We ran GGA-PBEsol on BaMgTl3 (I-4m2) and found that its volume is 30.4 Å³ per atom.
When ZnFe2Ti3 (P4/mmm, tetragonal) (at 7.5 GPa) is calculated with DFT-LDA, the volume is 12.4 Å³ per atom.
When PdTlRbF3Br (Pm, monoclinic) is calculated with AM05, the volume is 23.4 Å³ per atom.
When NbWRu6Si4 (I4/mmm) (at 2 GPa) is calculated with r2SCAN meta-GGA, the volume is 13.2 Å³ per atom.
As measured, GaN (P63mc) has a volume of 11.52 Å³/atom (diffraction). When zincblende GaN is calculated with GGA-PBEsol, the volume is 11.4 Å³ per atom.
We ran r2SCAN meta-GGA on Ga5AlNP5 (Cm) and found that its volume is 18.7 Å³ per atom.
We ran HISS+SOC on In4PAsSb2 (P-4m2, tetragonal) and found that its volume is 30.2 Å³ per atom.
When Pt2NiAl (P4/mmm, tetragonal) is calculated with EAM (force field), the volume is 13.9 Å³ per atom.
We ran r2SCAN meta-GGA on Cd4MgSe2Te3 (I-4m2, tetragonal) and found that its volume is 32.0 Å³ per atom.
We ran r2SCAN meta-GGA on Ga2SeS2 (Cm, monoclinic) and found that its volume is 25.2 Å³ per atom.
We ran PET-MAD-S 1.6 (machine-learned potential) on Be2Nb (P6/mmm) and found that its volume is 11.5 Å³ per atom.
When Ce2N2Se (P-3m1, trigonal) is calculated with PBEsol+SOC, the volume is 18.1 Å³ per atom.
We ran GGA-PBEsol on AuAg4Sb (P2/m) and found that its volume is 18.0 Å³ per atom.
We ran r²SCAN+rVV10 on Mo3S4Se2 (Cm, monoclinic) and found that its volume is 19.6 Å³ per atom.
We ran GGA-PBEsol on Mo3Ti3N4 (P4mm, tetragonal) and found that its volume is 10.8 Å³ per atom.
We ran r²SCAN+rVV10+SOC on ZnSn2PbS4 (Cm, monoclinic) and found that its volume is 24.9 Å³ per atom.
Experimentally, unstrained NiB (Cmcm) has a volume of 8.02 Å³/atom (diffraction). When NiB (Cmcm) (-1.5% uniaxial strain along [010]) is calculated with MACE-MPA-0 (machine-learned potential), the volume is 7.9 Å³ per atom.
When WTa2CN2 (Amm2, orthorhombic) is calculated with r2SCAN meta-GGA, the volume is 10.7 Å³ per atom.
When AlAg2Pd2 (I4/mmm, tetragonal) is calculated with HSE06 hybrid DFT, the volume is 15.7 Å³ per atom.
Experimentally, PtCaGe (Pnma) at ambient pressure has a volume of 19.59 Å³/atom (diffraction). We ran r2SCAN meta-GGA on PtCaGe (Imm2, orthorhombic) (at 4.5 GPa) and found that its volume is 18.9 Å³ per atom.
When Ag2SrGeS2Se2 (C2, monoclinic) is calculated with HSE06 hybrid DFT, the volume is 24.5 Å³ per atom.
We ran LAK on ordered Si0.5Ge0.5 (P3m1, trigonal) and found that its volume is 22.1 Å³ per atom.
We ran r²SCAN+SOC on AgBiF4 (I41/amd) (+1.6% biaxial strain in the (001) plane) and found that its volume is 15.4 Å³ per atom.
We ran CHGNet 0.3.0 (machine-learned potential) on Cu3Au-type Mn3Ge (+1.2% uniaxial strain along [001]) and found that its volume is 12.2 Å³ per atom.